Computed values

Q: What does PET-OMat-S (machine-learned potential) give for cubic Rh3Ni (Pm-3m, #221)?
A: The volume per atom is 13.4 Å³ per atom.

Task: estimate the r²SCAN result for Fe substituting for Pd (8-fold site) in CoPd3Se6 (R-3) (1 in 12).
Answer: N(E) within ~0.4 eV of EF 0.489 states/eV per atom, spin polarisation near the Fermi level -6.37 %, net spin magnetisation per cell 3.221 μ_B and maximum site-projected spin moment 3.130 μ_B

Task: estimate the GGA-PBEsol result for orthorhombic Sr4AuZn3 (Pmm2, #25).
Answer: N(E) within ~0.4 eV of EF 0.787 states/eV per atom

Task: estimate the GGA-PBEsol result for a (10-10) film of CrIr5 (about 12 Å thick ({11-20} on the underlying hexagonal axes), with Ni for the outermost Ir).
Answer: N(E) within ~0.2 eV of EF 1.114 states/eV per atom, spin polarisation near the Fermi level -1.57 % and maximum site-projected spin moment 1.067 μ_B

Q: What does HSE give for Te(Ge) in cubic antiperovskite Ca3GeO (1-in-8 replacement)?
A: The calculated largest energy gap near the Fermi level is 0.491 eV and the calculated energy gap between occupied and unoccupied states is 0.000 eV.
When undoped Ca3GeO (Imma) is measured, the band gap is 0.8 eV (powder, diffuse reflectance).

Task: estimate the PET-OMat-S (machine-learned potential) result for Sr4MgIn3 (R-3m).
Answer: formation energy from the elements -0.36 eV per atom

Task: estimate the PET-OMat-S (machine-learned potential) result for Sn(Ta) in 1T-tantalum disulfide (1-in-18 replacement) (remark: doubtful: it includes the strain energy of another functional's geometry).
Answer: substitution energy E_sub 2.66 eV

Q: What does HSEsol give for a free-standing 2D crystal of monoclinic MgSn3O4 (C2/m, #12) (layer count 2)?
A: The IP is 5.08 eV.